Computed values

At the r2SCAN+rVV10 level, KMnP [P4/nmm] shows a volume per atom of 22.3 Å3/atom. In the lab, it shows a volume of 22.77 Å³/atom (diffraction).
At the r2SCAN+rVV10 level, half-Heusler LuAuSn shows a volume per atom of 23.7 Å3/atom. In the lab, LuAuSn (F-43m) shows a volume of 23.58 Å³/atom (diffraction).
According to r2SCAN+D4, Pt₅C₂O₂Cl₁₀ [P1] has a crystal density of 5.23 g/cm^3 and an E_hull (compound itself excluded from the hull) of 100 meV per atom.
At the HSE06 hybrid DFT level, tetragonal PbTiO3 [P4mm] shows a magnetization M of 0.00 μB per atom.
According to r2SCAN meta-GGA, MnPdP [P6̄2m] has a largest atomic magnetic moment of 3.91 μB, a magnetization of 0.00 T, an abs(P(EF)) of 0.0 % and an energy gain of the FM state over the most stable alternative spin configuration of -15.2 meV per magnetic atom.
According to r2SCAN+D4 with independent particles and HSE06's gap, where absorption reaches 1 per μm, La2SeS2 [Pnma] (gap: HSE06, wavelength: 589, thickness: 500) has a threshold energy hν for an absorption coefficient of 1 per micron of 2.31 eV.
At the r2SCAN meta-GGA level, Mg₃TiCu₂ [P4/nmm] shows a formation energy from the elements of -0.07 eV per atom.
At the GGA-PBE level, Co₃Rh₄Ga [Im3̄m] shows a formation energy from the elements of -0.05 eV per atom.